DFT results

| crystal | symmetry | case | measured | theory | result |
|---|---|---|---|---|---|
| Ga3O3N | Imm2 | - | - | DFT-r2SCAN | formation energy -1.57 eV per atom |
| GeMoO4 | I41md | - | - | r²SCAN+U | largest site-resolved magnetic moment 1.13 μ_B; spontaneous magnetization 0.37 T; energy advantage of parallel spin alignment over the best alternative arrangement 11 meV per magnetic atom |
| SrZr(AsO4)2 | C2/m | - | - | r²SCAN, harmonic | min ω_opt(Γ) (r2SCAN, < 0 if imaginary) -42 cm⁻¹; largest vibrational wavenumber at the Brillouin-zone centre (r2SCAN, LO shift omitted) 947 cm⁻¹; lowest wavenumber of the cell-doubling phonons calculated with r2SCAN (negative if imaginary) -55 cm⁻¹; largest imaginary phonon frequency (r2SCAN, given as negative, 0 if none) -55 cm⁻¹; maximum phonon energy ħω_max (r²SCAN) 964 cm⁻¹ |
| Ir2NiSi | I4/mcm | - | - | DFT-r2SCAN | net magnetic moment μ 0.13 μB/atom |
| La6MoO12 | R-3 | - | - | DFT-r2SCAN | modulus of elasticity in shear 54 GPa; Young's modulus (Y) 141 GPa |
| ScMoO4 | P-1 | - | - | PBE0 | V/N 11.4 Å^3/atom |
| double perovskite tricalcium tungstate | - | - | - | r²SCAN+U | mass density 5.17 g/cm3; energy relative to the most stable decomposition products 8 meV per atom |
| Cu2MgSnS4 | I-42m | (102) surface | - | DFT-r2SCAN | r2SCAN Ead(H2O) -1.35 eV |
| Y3AlN(210) surface | Pm-3m | - | - | DFT-r2SCAN | surface formation energy 1.53 J/m2 |
| CaYCuAs2(10-14) surface | P63mc | - | - | DFT-r2SCAN | surface formation energy 1.07 J/m2 |
| TlLaZrO4(001) surface | P4/nmm | - | - | r²SCAN+rVV10 | electron affinity (semilocal DFT) 1.86 eV; ionization energy (IE) calculated with a semilocal XC functional 4.35 eV |
| dolomite-type barium titanium borate | R-3 | - | - | DFT-HSE06 | net magnetic moment μ 0.00 μB/atom |
| Lu3ScS6 | R3 | - | - | DFT-r2SCAN | modulus of elasticity in shear 35 GPa; Young's modulus (Y) 93 GPa |
| Sr7NiRh8Te8O48 | P1 | - | - | DFT-r2SCAN | mass density 5.42 g/cm3; energy relative to the most stable decomposition products 34 meV per atom; cohesion energy 4.51 eV per atom |
| Ag2MgGeS4 | I-4 | - | - | r²SCAN+rVV10 | net magnetic moment μ 0.00 μB/atom |
| Hg4Te2SeS | I-4 | - | - | r²SCAN+rVV10 | mass density 7.88 g/cm3; energy relative to the most stable decomposition products 27 meV per atom; cohesion energy 1.90 eV per atom; N(EF) 0.01 per eV per atom |
| Hf2ZrN2 | R-3m | pair: Hf Zr | - | a learned potential | lowest two-atom swap energy from a machine-learned potential (MLIP-relaxed cells, no DFT relaxation) 0.03 eV; machine-learned potential energy difference, lowest competing ordering minus the given structure, in cells relaxed by that potential and not by DFT (smallest cells, or any size if clearly below that structure) 6 meV per atom |
| LaCu3Se3(0001) surface | P-31m | - | - | DFT-r2SCAN | surface formation energy 0.39 J/m2 |
| BiInTe3 | P21/m | Mo_Bi defect | - | the study of a defect in HSE06 (with r²SCAN+rVV10's lattice and size correction) | depth of the defect donor level from the conduction band edge (HSE06 hybrid functional) 0.27 eV; HSE06 depth of the defect's deepest level from the nearer band edge 0.27 eV |
| Ag4In3(AsSe6O24)(SeO4)2(42-1) surface | C2/m | - | - | DFT-r2SCAN | surface formation energy 0.36 J/m2 |
| hafnium mononitride | P63/mmc | spin-unpolarized | HfN (NaCl type, Fm-3m): cohesive energy = 8.03 eV per atom; HfN (cubic, Fm-3m): density = 13.8 g/cm³ (298 K) | DFT-r2SCAN | mass density 13.55 g/cm3; cohesion energy 7.34 eV per atom; N(EF) 0.167 per eV per atom |
| Ca2Zr3O8 | C2/m | - | - | DFT-r2SCAN | mass density 4.30 g/cm3; energy relative to the most stable decomposition products 59 meV per atom; cohesion energy 6.95 eV per atom |
| Rb3Au3I8 | C2/c | - | - | r²SCAN+rVV10 | V/N 38.9 Å^3/atom |
| AgSn3Se4(201) surface | Cmmm | - | - | RPBE | surface formation energy 0.11 J/m2 |
| Sc2Ir5GaB2 | P4/mbm | (311) surface | - | DFT-r2SCAN | surface formation energy 2.28 J/m2 |
| titanium diphosphide | Pnma | - | - | r²SCAN+rVV10 | calculated electronic band gap 0.00 eV |
| Zr7O11N2 | P1 | - | - | the study of doping limits (r²SCAN, against HSE06's band edges) | n-type dopability limit below the conduction-band minimum (CBM) 1.51 eV; p-type doping limit above the VBM 3.07 eV |
| zirconium ditelluride(100) surface | Fd-3m | - | - | DFT-r2SCAN | r2SCAN-calculated energy of nondissociative adsorption of CH4 -0.09 eV |
| AgBiBr4 | P2/m | - | - | r²SCAN+rVV10 | mass density 5.67 g/cm3; energy relative to the most stable decomposition products 16 meV per atom; cohesion energy 2.61 eV per atom |
| BaBiO2Cl | Cmcm | - | - | DD-r²SCANH with spin-orbit coupling | smallest vertical gap relative to the band gap Eg, both from DD-r2SCANH 0.03 eV |
| CuCdAlTe3(010) surface | C2221 | - | - | r²SCAN+rVV10 | surface formation energy 0.53 J/m2 |
| rutile-type chromium dioxide | - | - | volume = 9.50 Å³/atom (diffraction) | r²SCAN+U | V/N 9.5 Å^3/atom |